DFT results

With HSE, we obtain for BaAgP (space group P6₃/mmc, No. 194) a mean atomic volume of 26 Å3/atom. Experimentally, it has a volume of 25.76 Å³/atom (diffraction).

With r²SCAN, we obtain for Na₂PdO₂ (space group Immm, No. 71) a mean atomic volume of 13 Å3/atom.

With r2SCAN+rVV10, we obtain for CdAlSbTe (space group Pmm2, No. 25) a mean atomic volume of 32 Å3/atom.

With HSE, we obtain for Hg₂NiTeO₆ (space group R-3, No. 148) a mean atomic volume of 12 Å3/atom.

Calculations on AgAlP₂Se₆ (space group P312, No. 149) with r2SCAN+rVV10 yield a mean atomic volume of 24 Å3/atom.

Calculations on Pb₂Mn₂CrO₉ (space group P-1, No. 2) with r2SCAN+U yield a mean atomic volume of 13 Å3/atom. Experimentally, it has a volume of 12.99 Å³/atom (diffraction).

Calculations on Y₂Ir₅B₄ (space group Fmmm, No. 69) with r²SCAN yield a mean atomic volume of 14 Å3/atom.

Calculations on YWN₂ (space group P-1, No. 2) with r2SCANh yield a mean atomic volume of 12 Å3/atom.

With r2SCAN+rVV10, we obtain for YAP (YAlO₃) a mean atomic volume of 10 Å3/atom. Measurements on YAlO3 (P63/mmc) find a volume of 12.34 Å³/atom (diffraction).

Calculations on Zn₈WP₈Se₇S₁₆ (space group Cm, No. 8) (no spin) with r2SCAN+D4 yield a mean atomic volume of 21 Å3/atom.

With r²SCAN, we obtain for K2CN2 (space group C2/m) a mean atomic volume of 18 Å3/atom.

Calculations on In₇CrAs₈S₃₂ (space group C2, No. 5) with r2SCAN+rVV10 yield a mean atomic volume of 25 Å3/atom.

Calculations on CsPrZnSe₃ (space group Cmcm, No. 63) with r2SCAN+rVV10 yield a mean atomic volume of 32 Å3/atom.

Calculations on Gd7TmV8F48 (space group Fm-3m) with r2SCAN+U yield a mean atomic volume of 18 Å3/atom.

Calculations on β-PbO (space group Pbcm, No. 57) with optB86b-vdW yield a mean atomic volume of 20 Å3/atom. Experiment gives it a volume of 19.30 Å³/atom (diffraction).

Calculations on Zr₄Fe₄Ge₇ (space group I4/mmm, No. 139) with r²SCAN yield a mean atomic volume of 16 Å3/atom.

Calculations on Nb₄₈Si₁₅As (space group P1, No. 1) with r²SCAN yield a mean atomic volume of 17 Å3/atom.

Calculations on SrP (space group P-62m, No. 189) with r²SCAN yield a mean atomic volume of 28 Å3/atom. When it is measured, the volume is 28.14 Å³/atom (diffraction).

With r2SCAN+rVV10, we obtain for Ti₅As₃ (space group Pnma, No. 62) a mean atomic volume of 16 Å3/atom.

Calculations on GdPdIn (space group Pnma, No. 62) with r²SCAN yield a mean atomic volume of 22 Å3/atom.

With HSE, we obtain for Al₄TiO₈ (space group C2/m, No. 12) a mean atomic volume of 10 Å3/atom.

Calculations on Fe₂MoO₄ (space group Cm, No. 8) with r²SCAN yield a mean atomic volume of 11 Å3/atom.

Calculations on Ti₂Pd₉Bi (space group P4/mmm, No. 123) with r²SCAN yield a mean atomic volume of 16 Å3/atom.

Calculations on ThGe₂ (space group Cmmm, No. 65) with r2SCAN+rVV10 yield a mean atomic volume of 23 Å3/atom.

Calculations on Rh₆SnSb (space group Fm-3m, No. 225) with r²SCAN yield a mean atomic volume of 15 Å3/atom.

Calculations on TaV₂C (space group Cmcm, No. 63) with r²SCAN yield a mean atomic volume of 13 Å3/atom.

With r2SCAN0, we obtain for Ba₂₄Sr₇LaO₃₂ (space group R3m, No. 160) a mean atomic volume of 20 Å3/atom.

Calculations on Ga₂₄Ge₅O₄₅(CO₃) (space group P1, No. 1) (no spin) with r2SCANh yield a mean atomic volume of 11 Å3/atom.

With r²SCAN, we obtain for BaNi4Sn12 (space group Im-3) a mean atomic volume of 23 Å3/atom.

With r2SCAN+rVV10, we obtain for Ba₃Al₃N₅ (space group P-1, No. 2) a mean atomic volume of 16 Å3/atom.

With r²SCAN, we obtain for Y₁₆Bi₁₅CoO₄₈ (space group P1, No. 1) a mean atomic volume of 16 Å3/atom.

With r²SCAN, we obtain for ThRu₂Ge₂ (space group I4/mmm, No. 139) a mean atomic volume of 18 Å3/atom.